Calculated properties

According to r2SCAN's bands fitted to HSE06's (with spin-orbit coupling), Zn4TeSe3 in #160 has an Eg used (HSE06+SOC) of 1.24 eV.
At the r2SCAN with independent particles and r2SCANh's gap, at long wavelengths level, KHoO2 in R-3m (gap: own, wavelength: 589, thickness: 500) shows a zero-frequency IPA refractive index n(0) of 1.82 and a zero-frequency birefringence at the independent-particle level of 0.071.
At the vdW-DF3-opt2 level, CdI2-type SiS2 in P-3m1 shows a heat of formation of -0.62 eV per atom. In experiments on SiS2 (Ibam), the formation enthalpy is -250 kJ/mol (298 K, thermochemical tables).
According to r2SCAN+rVV10 with the gap of HSE06, with independent particles, Tl2MnCl4 (thallium manganese chloride) in #11 has a thin-film extinction coefficient (k) at λ = 365 nm of 0.00 and a n (film, λ = 365 nm) of 2.07.